Task: estimate the r2SCAN meta-GGA result for a slab model of the (110) surface of NiMoSi (approximately 10 Å thick, indexed in the ordered unit cell, with Cr on the outermost Mo sites).
Answer: vacuum work function 4.6 eV

Q: What does HSE06@PBE give for the (110) surface of SnSe2 (space group I-42d) (8.2 Å film)?
A: The calculated electronic band gap is 2.0 eV.
Experimentally, bulk SnSe2 (P-3m1) has a band gap of 1.2 eV (300 K, optical absorption).